Cd2ZnN2 (space group I4/mmm)
functional: PET-MAD-S 1.6 (machine-learned potential)
atomic volume: 14.4 Å3/atom

monoclinic scandium gallium aluminum oxide (Sc2GaAlO6) (space group Cm), -2% strain applied along the [010] axis
functional: DFT (PBEsol)
atomic volume: 10.8 Å3/atom

cubic Ge1 Te1 (space group F-43m)
functional: PET-OMat-S (machine-learned potential)
atomic volume: 38.9 Å3/atom
expt.: Ge1 Te1 (Fm-3m): volume = 27.27 Å³/atom (diffraction)

rhombohedral As1 Ga1 In1 P1 (space group R3m)
functional: DFT-LDA
atomic volume: 23.8 Å3/atom

hexagonal hafnium tungsten nitride (HfWN2) (space group P-6m2), (10-10) in-plane biaxial strain of +2%
functional: DFT (r2SCAN)
atomic volume: 11.3 Å3/atom

trigonal C1 N2 V1 Zr2 (space group P-3m1)
functional: revTPSS
remark: doubtful
atomic volume: 11.2 Å3/atom

RuCuAl2 (space group P4/mmm)
functional: DFT (PBEsol)
atomic volume: 13.1 Å3/atom

monoclinic hafnium molybdenum oxide (HfMoO5) (space group C2/m), -0.8% strain applied along the [100] axis
functional: DFT (PBEsol)
atomic volume: 14.0 Å3/atom

MgZr2O5 (space group Cmcm), at 5 GPa
functional: rigid-ion Morse (force field)
atomic volume: 13.4 Å3/atom

Tl5Sb4Bi (space group I-4m2)
functional: PET-OMAD-S (machine-learned potential)
atomic volume: 37.3 Å3/atom

rhombohedral C2 Ge1 Sn1 (space group R3m)
functional: MACE-MPA-0 (machine-learned potential)
atomic volume: 15.1 Å3/atom

tetragonal C1 N2 Nb2 Zr1 (space group I4/mmm), (110) in-plane biaxial strain of +3%
functional: DFT (PBEsol)
atomic volume: 11.7 Å3/atom

monoclinic niobium titanium oxide (Nb3TiO8) (space group C2/m), (001) in-plane biaxial strain of -1.5%
functional: DFT (PBE)
atomic volume: 11.6 Å3/atom

orthorhombic indium gallium arsenide (In4GaAs5) (space group Imm2)
functional: DFT-LDA
atomic volume: 26.5 Å3/atom

In2GaAlO6 (space group P-6m2), -2.25% biaxial strain in the (0001) plane
functional: DFT (PBE)
atomic volume: 11.3 Å3/atom

tetragonal potassium yttrium cadmium nitride (KYCdN2) (space group P-4m2)
functional: PET-MAD-S 1.6 (machine-learned potential)
atomic volume: 22.6 Å3/atom

Ti2Te3 (space group P-31c)
functional: DFT (PBEsol)
atomic volume: 23.7 Å3/atom

Ba3ZrTi2O9 (space group Cmm2)
functional: SevenNet-0 (machine-learned potential)
atomic volume: 14.2 Å3/atom

rhombohedral K1 N2 O8 Sb1 (space group R-3), (0001) in-plane biaxial strain of -1.5%
functional: DFT (PBE)
atomic volume: 12.1 Å3/atom

trigonal indium gallium aluminum nitride (In2GaAl3N6) (space group P31m)
functional: MACE-MPA-0+D3(BJ) (machine-learned potential)
atomic volume: 12.2 Å3/atom

trigonal barium hafnium tin oxide (Ba3Hf2SnO9) (space group P-3m1)
functional: DFT (PBEsol)
atomic volume: 14.3 Å3/atom

CoFeNi6 (space group Fm-3m)
functional: PET-OMat-S (machine-learned potential)
atomic volume: 10.9 Å3/atom

orthorhombic Al1 In2 P2 Sb1 (space group Imm2), (100) in-plane biaxial strain of +0.75%
functional: PET-OMAD-S (machine-learned potential)
atomic volume: 26.6 Å3/atom

RuIr2NbO8 (space group Cmm2)
functional: DFT (PBEsol)
atomic volume: 10.9 Å3/atom